Computed values

B$_{2}$CoW$_{2}$ (Immm, #71) / MACE-MPA-0 (machine-learned potential) / cell volume per atom 10.4 A^3/atom [experimental value: volume 10.26 Å³/atom (diffraction)]
As$_{3}$Ga$_{4}$InSb$_{2}$ (Imm2, #44) / PBE / cell volume per atom 27.4 A^3/atom
AlGeHf$_{4}$ (I422, #97) / PET-OMat-S (machine-learned potential) / cell volume per atom 19.8 A^3/atom
germanium(II) iodide (R$\bar{3}$m, #166) / LDA / cell volume per atom 33.9 A^3/atom [experimental value: GeI2 (P-6m2): volume 32.94 Å³/atom (diffraction)]
Sb3GaSe4Te2 (Cm) / r2SCAN+D3(BJ) / cell volume per atom 28.0 A^3/atom
germanium-II / PBEsol / cell volume per atom 18.4 A^3/atom [experimental value: Ge (Fd-3m): volume 22.64 Å³/atom (298 K, diffraction)]
KNaNb2O6 (P4/mmm) / rev-vdW-DF2 / cell volume per atom 12.8 A^3/atom
AlGaLu$_{2}$O$_{6}$ (R3, #146) / SevenNet-0 (machine-learned potential) / cell volume per atom 11.0 A^3/atom
Cd5HgSTe5 (P1) / Stillinger-Weber (force field) / cell volume per atom 32.3 A^3/atom
MoO$_{3}$S$_{6}$W$_{2}$ (Cmmm, #65) / PBEsol / cell volume per atom 22.6 A^3/atom
AlAsInP (P3m1, #156) / r2SCAN+D3(BJ) / cell volume per atom 23.9 A^3/atom
Al$_{2}$GaInO$_{6}$ (Cm, #8) / revPBE / cell volume per atom 11.4 A^3/atom